Calculated properties

Crystal  Space group  System  expt.  Functional  Remark  Result
Co13Fe2  P-1, #2  (120)-oriented surface  -  r²SCAN  -  vacuum work function 5.08 eV
potassium trithioantimonate(III) (K3SbS3)  P213, #198  (100)-oriented surface  -  r2SCAN+rVV10  -  E_vac − E_VBM 4.22 eV
AlFe2Y  P63/mmc, #194  -  -  r²SCAN  -  crystal density 5.71 g/cm3; E_hull (compound itself excluded from the hull) 50 meV/atom; cohesive energy per atom 4.45 eV atom⁻¹; DOS at the Fermi level 0.74 per eV per atom
Zr4AsTe5  C2/m  -  -  r2SCAN+rVV10  -  B0 56 GPa
Ta2HoN4  Cmcm, #63  -  -  r²SCAN  -  cell volume per atom 11.6 Å³/atom
BiGeTe3  R-3, #148  -  -  r2SCAN+D4  -  elastic shear modulus 13 GPa; Young's modulus E 32 GPa
monoclinic gallium sesquioxide  -  -  formation enthalpy = -256 kcal/mol  r²SCAN  -  E_f -2.09 eV atom⁻¹
Sm4Si2O7S3  I41/amd  -  -  HSE  4f levels left out  computed Eg^dir 3.61 eV
InCuTeS  I212121, #24  -  -  r2SCAN+rVV10  -  crystal density 5.58 g/cm3; E_hull (compound itself excluded from the hull) 47 meV/atom; cohesive energy per atom 3.53 eV atom⁻¹
Mn8Ge  I4/mmm, #139  -  -  r²SCAN  the magnetic order is undecided  largest atomic magnetic moment 3.70 μB; saturation magnetisation μ_0M_s 0.00 T; absolute spin polarisation at the Fermi level 0.00 %
SrCa3Hf4O12  Pm  (10-1) surface  -  r²SCAN  -  surface energy γ 1.37 J/m²
cubic CsClO4  F-43m  -  volume = 21.01 Å³/atom (diffraction)  r²SCAN  -  cell volume per atom 20.5 Å³/atom
defect chalcopyrite manganese selenogallate  -  -  ordered moment = 4.8 μB (for Mn, neutron powder diffraction at 4.2 and 3 K)  HSE  -  largest atomic magnetic moment 4.42 μB; saturation magnetisation μ_0M_s 0.00 T; energy gain of the FM state over the most stable alternative spin configuration -4 meV per magnetic atom
Y2Te5O13  P-1, #2  -  -  r2SCAN+U  -  elastic shear modulus 28 GPa; Young's modulus E 68 GPa
β-copper tetraborate  -  -  -  HSE  -  computed band gap 4.35 eV
Ta5TiC6  C2/m, #12  -  Ta5TiC6 (alloy, Fm-3m): Young's modulus = 544 GPa  r²SCAN  -  elastic shear modulus 230 GPa; Young's modulus E 560 GPa